HSE06 gives the (0001) surface of GeSi5 (R32) (12.7 Å film, hydrogen-capped) a conduction band minimum below the vacuum level of 3.55 eV.

r2SCAN predicts that a (110)-oriented AgScBaS2Se surface (No. 63) (3.8 Å film) has a conduction band minimum below the vacuum level of 3.30 eV.

HSEsol predicts that a (100)-oriented SnMg3Se4 surface (No. 121) (15.4 Å film) has a conduction band minimum below the vacuum level of 5.43 eV.

HSE06 gives a (110)-oriented B2PAs surface (No. 122) (9.8 Å film) a conduction band minimum below the vacuum level of 4.68 eV.

HSE06 predicts that a (11-20)-oriented Sn2PbS3 surface (No. 164) (8.2 Å film) has a conduction band minimum below the vacuum level of 3.29 eV.

optB88-vdW predicts that a (101) surface slab of RbIF (about 8 Å thick (on the ordered crystal's own axes)) has a conduction band minimum below the vacuum level of 2.64 eV.

vdW-DF-cx predicts that a (001)-oriented IrSbTe surface (No. 198) (6.4 Å film) has a conduction band minimum below the vacuum level of 4.51 eV.

r2SCAN predicts that a (010)-oriented YGe2NbO6 surface (No. 38) (9.3 Å film) has a conduction band minimum below the vacuum level of 3.26 eV.

HSE06 predicts that a (110)-oriented Pd2La2O5 surface (No. 84) (9.4 Å film) has a conduction band minimum below the vacuum level of 1.81 eV.

N12 predicts that a (100)-oriented ordered In0.5Ga0.25Al0.25Te surface (No. 121) (8.3 Å film) has a conduction band minimum below the vacuum level of 4.48 eV.

PBEsol gives the (11-20) surface of In5N4P (R3m) (3.6 Å film) a conduction band minimum below the vacuum level of 4.17 eV.

MS-B86bl gives a two-dimensional (2D) nanosheet of ordered ZrSe1.5Te0.5 (No. 12) (2 layers) a conduction band minimum below the vacuum level of 4.93 eV.

LDA predicts that a (11-20)-oriented GaSrSiH surface (No. 156) (8.3 Å film) has a conduction band minimum below the vacuum level of 3.63 eV.

r2SCAN gives a (100)-oriented Pb4GeSe5 surface (No. 79) (9.5 Å film) a conduction band minimum below the vacuum level of 3.40 eV.

r2SCAN+rVV10 predicts that a two-dimensional (2D) nanosheet of MoTe2 (molybdenum ditelluride) (No. 186) (1 layer) has a conduction band minimum below the vacuum level of 3.90 eV. When MoTe2 (P63/mmc) is measured, the electron affinity is 4.14 eV (film, 5.6 nm, UPS valence edge combined with the Tauc gap).

PBEsol gives a (100)-oriented ordered In0.8Ga0.2P0.8As0.2 surface (No. 44) (6.2 Å film) a conduction band minimum below the vacuum level of 4.76 eV.

rev-vdW-DF2 predicts that a (100)-oriented CdSbSe2I surface (No. 12) (13.5 Å film) has a conduction band minimum below the vacuum level of 4.82 eV.

TASK gives a two-dimensional (2D) nanosheet of SnTeS4 (No. 31) (2 layers) a conduction band minimum below the vacuum level of 4.80 eV.

SOGGA gives a (11-20)-oriented ordered In0.25Ga0.75P0.25As0.75 surface (No. 160) (4.0 Å film) a conduction band minimum below the vacuum level of 3.61 eV.

LDA gives the (010) surface of SrSiO3 (Pna21) (22.5 Å film) a conduction band minimum below the vacuum level of 1.46 eV.

HSE06 predicts that the (010) surface of BaMgSi (Pnma) (11.9 Å film) has a conduction band minimum below the vacuum level of 2.69 eV.

r2SCAN predicts that a (100)-oriented NbNaK2Se4 surface (No. 121) (4.0 Å film) has a conduction band minimum below the vacuum level of 3.57 eV.

LDA predicts that a two-dimensional (2D) nanosheet of Sn3HfS4Se4 (No. 8) (1 layer) (remark: doubtful) has a conduction band minimum below the vacuum level of 6.07 eV.

MS-PBEl gives a two-dimensional (2D) nanosheet of ordered HfS0.5Se1.5 (No. 10) (2 layers) a conduction band minimum below the vacuum level of 4.98 eV.

r2SCAN gives a (11-20)-oriented ordered AlP0.5As0.5 surface (No. 187) (5.5 Å film) a conduction band minimum below the vacuum level of 5.59 eV.

HLE16 predicts that the (010) face of Si (silicon) (No. 11) (3.8 Å film, hydrogen-capped) has a conduction band minimum below the vacuum level of 3.30 eV.

HISS predicts that the (100) surface of InAl4P5 (I-4) (13.1 Å film) has a conduction band minimum below the vacuum level of 4.14 eV.

HSE03 predicts that the (110) surface of Al2SiSe (I-42d) (8.0 Å film) has a conduction band minimum below the vacuum level of 4.14 eV.

TASK gives the (0001) face of CdO (cadmium oxide) (No. 194) (11.8 Å film) a conduction band minimum below the vacuum level of 3.48 eV.

r2SCAN+D3(BJ)-ATM predicts that the (100) surface of CdZn4S3Te2 (Imm2) (8.1 Å film) has a conduction band minimum below the vacuum level of 3.58 eV.

LDA gives S substituting for Se in a sheet of Si2Se (1 in 16) a conduction band minimum below the vacuum level of 4.87 eV.

PBEsol predicts that a (100)-oriented Ac2CsF7 surface (No. 65) (3.9 Å film) has a conduction band minimum below the vacuum level of 2.25 eV.